DFT results

Crystal & Symmetry & Theory & Bulk modulus [GPa] & measured \\
\hline
Ge3Si & P-4m2 & r²SCAN & 78 & - \\
Mn3Zn2In & P4/mmm & PET-OMat-S (machine-learned potential) & 83 & - \\
perovskite-type rubidium niobate & Amm2, no. 38 & GGA-PBEsol & 107 & - \\
rhombohedral diantimony trisulfide & R-3m, no. 166 & SevenNet-l3i5+D3(BJ) (machine-learned potential) & 50 & Sb2S3 (Pnma): bulk modulus 26.9 GPa \\
Fe6PtPd & P4/mmm & PET-OMat-S (machine-learned potential) & 125 & - \\
cubic dilithium oxide & Fm-3m, no. 225 & GGA-PBE & 76 & bulk modulus 90 GPa (anti-fluorite) \\
tetragonal Y₂ScAlN₄ & I4/mmm, no. 139 & GGA-PBE & 173 & - \\
orthorhombic RbScHf₂O₆ & Amm2, no. 38 & MACE-MPA-0+D3(BJ) (machine-learned potential) & 138 & - \\
trigonal Zn₂HgS₂Se & P3m1, no. 156 & Stillinger-Weber (force field) & 77 & - \\
Sr2NbSnO6 & P4/m & MACE-MPA-0 (machine-learned potential) & 125 & - \\
rock-salt germanium(II) selenide & Fm-3m, no. 225 & r²SCAN & 64 & GeSe (Pnma): bulk modulus 37.9 GPa \\
HfTi3Si2Ge2 & Pm & PET-OMAD-S (machine-learned potential) & 137 & - \\
rock-salt hafnium(III) nitride & Fm-3m, no. 225 & GGA-PBEsol & 292 & bulk modulus 306 GPa (rock salt, from single-crystal elastic constants) \\
hexagonal AlBNSb & P-6m2, no. 187 & PBE+D3(BJ) & 75 & - \\
tetragonal Ba₂HfZrO₆ & P4/mmm, no. 123 & PET-MAD-S 1.6 (machine-learned potential) & 157 & - \\
monoclinic Ti₂NbVO₈ & Cm, no. 8 & PET-OMat-S+D3(BJ) (machine-learned potential) & 168 & - \\